Calculated properties

ordered Cd$_{0.5}$Zn$_{0.5}$Te [I$\bar{4}$2d, No. 122], carriers: electrons
functional: PBEsol, with HSE06's band energies
μ$_e$ (best axis, full e–ph matrix elements): 1400 cm²/(V s)
μ$_n$ in the basal plane of a hexagonal, trigonal or tetragonal structure: 1400 cm²/(V s)
c-axis electron mobility (tetragonal, trigonal or hexagonal): 1400 cm²/(V s)
n-type weighted mobility μ$_n$(m$_d$*/m$_0$)^(3/2): 47 cm²/(V s)
electron momentum relaxation time: 88 fs
abs(S) at n$_e$ = 10¹⁸ cm⁻³ (same model): 200 μV K⁻¹

gallium telluride Ga$_3$Te [R$\bar{3}$m, No. 166], (01$\bar{1}$2) face
functional: PBEsol
E$_{surf}$: 0.4 J m-2

yttrium zinc telluride Y$_2$ZnTe [Cmcm, No. 63]
functional: r2SCAN
remark: the magnetic order is undecided
magnetic moment per atom: 0.1 μB/atom

Ag$_3$PS$_4$ [Pmn2$_1$, No. 31]
functional: an optimally tuned hybrid with spin-orbit coupling
theoretical band gap: 2.7 eV
measured: optical gap 2.43 eV (at room temperature, by diffuse reflectance)

yttrium silver antimonide YAgSb$_2$ [P4/nmm, No. 129], (113) face
functional: r2SCAN
E$_{surf}$: 0.8 J m-2

lutetium hafnium oxide Lu$_2$Hf$_2$O$_7$ [C2/m, No. 12], (021) face
functional: r2SCAN
E$_{surf}$: 1.3 J m-2

ordered CaTe$_{0.5}$S$_{0.5}$ [R3m, No. 160], temperature: 300, grain: 20
functional: Boltzmann equation in PBEsol
average lattice thermal conductivity at 300 K from the Boltzmann transport equation (PBEsol): 1.90 W/(m K)
phonon thermal conductivity κ$_{ph}$ in the direction where it is lowest, from the Boltzmann equation with the PBEsol functional at 300 K: 0.80 W/(m K)
lattice thermal conductivity anisotropy κ$_{max}$/κ$_{min}$ at 300 K (PBEsol, BTE): 3.07
PBEsol-BTE average phonon linewidth normalized by frequency at 300 K: 3.23 %
fraction of lattice thermal conductivity due to wave-like tunneling at 300 K from the Boltzmann transport equation with PBEsol: 4.75 %
κ$_l$,avg (300 K, grain size 20 nm, BTE/PBEsol): 1.57 W/(m K)

tin telluride SnTe$_2$ [P$\bar{3}$m1, No. 164]
functional: Meep, on r2SCAN
WGP ER (λ = 365 nm): 24.3 dB
wire grid polarizer transmission (365 nm): 68 %

Ag2TeS3 [Cc]
functional: r2SCAN+rVV10
elastic shear modulus: 12 GPa
Young's modulus: 32 GPa

ordered Ga$_{0.75}$Al$_{0.25}$N [Cm, No. 8]
functional: B3LYP
remark: without LO-TO splitting
top zone-centre optical mode: 706 cm^-1

magnesium indium sulfide Mg$_3$In$_2$S$_6$ [C2/m, No. 12], (010) face
functional: r2SCAN
E$_{surf}$: 0.5 J m-2

scandium platinum antimonide Sc$_5$Pt$_2$Sb [I4/mcm, No. 140]
functional: r2SCAN
calculated density: 7.25 g/cc
energy relative to competing phases: 24 meV atom⁻¹
energy of cohesion: 5.29 eV per atom
electronic density of states at the Fermi level N(E$_F$): 0.73 per eV per atom

KCaV2F9 [C2221]
functional: r2SCAN+U, with PBEsol+U's ε∞
maximum electromechanical coupling coefficient k_t²: 0.0 %
largest g$_{33}$ over all crystal orientations: 12.1 mV m/N
max. harvester FoM e$_{31}$,f²/ε: 0.2 GPa
highest piezoelectric coupling k² for thickness-shear vibration: 0.2 %

Si$_2$Te [Cmcm, No. 63]
functional: r2SCAN+D4
spectral width of the hyperbolic region: 0.12 eV
metric chroma (C*): 4
CIELAB L*: 64
a*: -1
color coordinate b*: -4
α$_{sol}$ (flat surface): 69 %

CaVSi$_2$O$_6$ [C2/c, No. 15]
functional: Boltzmann equation in the hybrid HSE06
off-diagonal fraction κ$_{OD}$/κ$_L$ at 300 K from phonon Boltzmann transport at the HSE06 level: 7.68 %
mean relative phonon linewidth at 300 K (HSE06): 1.3 %

palladium phosphide PdP$_3$ [Im$\bar{3}$, No. 204]
functional: r2SCAN
r2SCAN square-wire resistivity ρ (w = 8 nm, T = 300 K, any SOC correction included): 121.7 μΩ cm
Drude momentum relaxation time of electrons at 300 K in r2SCAN, with any spin-orbit coupling correction included: 8.3 fs
phonon contribution to the resistivity at 77 K from Ziman's formula with the r2SCAN functional and any spin-orbit coupling (SOC) correction: 7.99 μΩ cm
plasma energy ħω_p calculated with r2SCAN, including any SOC shift: 2.53 eV
r2SCAN phonon-limited temperature coefficient of resistivity α at 300 K with any correction for spin-orbit coupling: 0.426 % per K
resistivity along the most resistive direction divided by that along the least resistive (r²SCAN, any spin-orbit correction included): 1.00